DFT results

Experiment gives CaMg2Bi2 (P-3m1) a volume of 29.57 Å³/atom (173 K, diffraction). According to GGA-PBE, CaMg$_2$Bi$_2$ (P6$_3$/mmc) (compare: structure) has a DFT-PBE atomic volume of 31.36 Å^3/atom and a ΔE$_f$ (PBE) of -0.511 eV/atom. According to r2SCAN+rVV10, Zr$_2$N$_2$ICl (Pmm2) (remark: or more) has a heaviest principal electron mass of 50 m0. At the HSE level, TlVO$_2$F$_2$ (Pmc2$_1$) shows a calculated minimum direct energy gap of 3.48 eV and a calculated band gap with SOC of 3.39 eV. According to r²SCAN, Zr8Rh9Sb9 (I-4m2) has a ΔE$_f$ of -0.98 eV/atom. According to r²SCAN, ordered Nb$_3$Sn$_{0.25}$Ge$_{0.75}$ (Fm-3) has a modulus of rigidity of 57 GPa and a modulus of elasticity of 154 GPa. According to GGA-PBEsol, TiNbCu$_2$Ga$_4$ (I4/mmm) has a bulk resistivity at room temperature of 11.5 micro-ohm cm. According to r²SCAN, ScRh$_2$Tl (Fm-3m) has a bulk resistivity at room temperature of 11.4 micro-ohm cm. In experiments on Cs2O2 (Immm), the volume is 26.11 Å³/atom (diffraction). At the r²SCAN level, Cs$_2$O$_2$ (cesium peroxide) (Cmce) shows a cell volume per atom of 26.2 Å^3/atom. According to r2SCAN+rVV10, HfTaTe$_6$ (Pm) has a plasma frequency maximized over polarization directions of 6.98 eV and an average basal-plane plasma frequency ω$_{pl}$ of 5.15 eV. According to r2SCANh, ordered Mg$_{0.5}$Hg$_{0.5}$O (R-3m) has a calculated bandgap energy of 3.13 eV. According to r²SCAN, PrPd2Al3 (P6/mmm) has a compression modulus of 117 GPa. At the PBEsol, from the optical spectrum level, PdAlSi (F-43m) (wavelength: 633, thickness: 10) shows a Drude plasma energy ħω_p of 7.30 eV. According to r2SCAN+rVV10, CuMg$_2$I$_2$Br$_3$ (P2$_1$/m) has a vertical energy spacing from the valence band edge to the next band below of 0.54 eV, a minimum energy separation to the next conduction band for states near the CBM of 0.68 eV, a smallest separation ΔE$_{min}$ to the next band for near-edge hole states of 0.46 eV, a minimum in-plane hole mass m$_h$* of 0.40 m0 and a ratio of largest to smallest in-plane hole effective mass of 124.9. According to phonons alone in r2SCAN, at 300 K, ThCr2Si2-type BaRu2As2 (I4/mmm) has an electron mean free path λ at 300 K (r2SCAN) of 9.9 nm. According to r2SCAN+rVV10, CdIn$_2$Se$_4$ (cadmium indium selenide) (I-42m) has a ΔE$_f$ of -0.71 eV/atom. According to PBEsol, of the electrons alone, ordered Hf$_{0.5}$Zr$_{0.5}$O$_2$ (P-4m2) has an index of refraction (n) of 2.320 and a Δn of 0.121.